DFT results

Formula, Symmetry, Case, Theory, Remark, Result, experiment
Cu5S2Cl3, Cm, -, r2SCAN, -, ΔHf -0.48 eV per atom, -
BaW6Br11Cl3, R3, -, HSE06, -, "theoretical smallest direct band-gap energy Eg,dir 4.01 eV; bandgap calculated with spin–orbit coupling (SOC) 3.80 eV", -
potassium nickel oxide (K3Ni5O10), Cm, temperature: 300, "Boltzmann equation in PET-OMat, on a structure that the potential relaxed and DFT didn't", -, "mean ratio of phonon linewidth to phonon frequency at 300 K from the Boltzmann equation with MLIP force constants 5.69 %; fractional contribution of the wave-like channel to κph at T = 300 K from the BTE using a machine-learning potential (MLP) 31.79 %; Γ_4ph/Γ_total of heat-carrying modes (300 K, BTE, ML potential) 7.8 %; cutoff MFP giving half of the total lattice thermal conductivity at 300 K by the BTE with a machine-learned force field 3.2 nm", -
magnesium zinc fluoride (MgZnF4), I-4m2, -, r2SCAN, -, electronic dielectric permittivity εel (r2SCAN meta-GGA) 2.06, -
Cu2Hg2Cd2In2SnS9, P1, -, r2SCAN+rVV10, -, G-modulus 18 GPa; Young's modulus of elasticity 49 GPa, -
Ti2TcFe, Fm-3m, -, r2SCAN, -, bulk modulus B0 170 GPa, -
BaSbO3, R-3, -, HSE06, -, theoretical band gap 1.53 eV, "BaSbO3 (breathing-distorted cubic perovskite, Fm-3m): smallest direct gap 2.54 eV (powder, 300 K, diffuse reflectance spectroscopy)"
Bi2Ge4Se7, Cm, -, HSE06, -, theoretical band gap 0.78 eV, -
CdIn2SiO6, Cmc21, -, r2SCAN, -, bulk modulus B0 149 GPa, -
lanthanum copper antimonide (La3Cu3Sb4), I-43d, -, HSE06, -, theoretical band gap 0.53 eV, -
RhBO3, R-3c, -, r2SCAN, -, G-modulus 118 GPa; Young's modulus of elasticity 303 GPa, -
Ce2O2Se, P-3m1, -, HSE06, -, theoretical band gap 2.61 eV, -
Be5Ge2N6, P21212, -, HSE06, -, theoretical band gap 4.47 eV, -
copper cadmium zinc oxide (Cu4CdZnO8), P2/c, -, r2SCAN, -, calculated density 6.56 g/cm³; signed distance to the hull of all other phases (positive above) 46 meV/atom; cohesive energy Ec 3.77 eV per atom, -
titanium tin oxide (Ti3SnO7), P21/m, (011) facet, r2SCAN, -, surface formation energy 0.57 J/m^2, -
ErTeI, Pmmn, -, rev-vdW-DF2, 4f levels left out, theoretical band gap 1.23 eV, -
indium gallium nitride (In4GaN5), Pna21, -, r2SCAN+rVV10, -, ΔHf -0.25 eV per atom, -
BaMgCdBiSb, P2/m, (201) surface, r2SCAN, -, ionization energy 3.86 eV, -
magnesium silver boride (Mg2AgB2), R-3m, -, r2SCAN, -, phonon-limited resistivity at 300 K along the most conductive direction (r2SCAN) 7.84 μΩ cm; ρ_max/ρ_min over crystal directions in r2SCAN 1.20; phonon-limited resistivity at 77 K from the Ziman formula (r2SCAN) 1.01 μΩ cm; phonon-limited TCR at 300 K 0.462 % per K; r2SCAN Drude scattering time τ at 300 K 13.1 fs; plasma energy ħω_p (r2SCAN) 6.70 eV, -
Si2B6As, Ccce, -, r2SCAN+rVV10, -, net magnetization 0.00 μ_B/atom, -
Cu2GeO4, I41/amd, temperature: 300, "Boltzmann equation in PET-OMat, on a structure that the potential relaxed and DFT didn't", -, "isotropic average of the lattice thermal conductivity κl at 300 K from MLP-based BTE calculations 13.79 W/m-K; lattice thermal conductivity along the most conductive direction at 300 K from the Boltzmann transport equation with a machine-learned potential 18.96 W/m-K; lattice contribution to the thermal conductivity at 300 K, minimized over direction (Boltzmann equation, ML interatomic potential) 3.47 W/m-K; κL,max/κL,min at 300 K (MLIP, BTE) 5.47; isotropic average of κl at 300 K in the absence of isotopic disorder (MLFF-based Boltzmann transport calculation) 14.03 W/m-K; mean ratio of phonon linewidth to phonon frequency at 300 K from the Boltzmann equation with MLIP force constants 1.33 %", -
hafnium bismuth telluride (HfBi6Te2), P-3m1, -, r2SCAN+rVV10, -, mean atomic volume 34.8 Å³/atom, -
lithium niobium sulfide (LiNb2S4), P-3m1, -, r2SCAN, -, net magnetization 0.00 μ_B/atom, -
PtGa2Te4, I4/m, -, HSE06+D3, -, "theoretical smallest direct band-gap energy Eg,dir 1.38 eV; bandgap calculated with spin–orbit coupling (SOC) 0.91 eV; calculated density 7.48 g/cm³; signed distance to the hull of all other phases (positive above) 89 meV/atom", -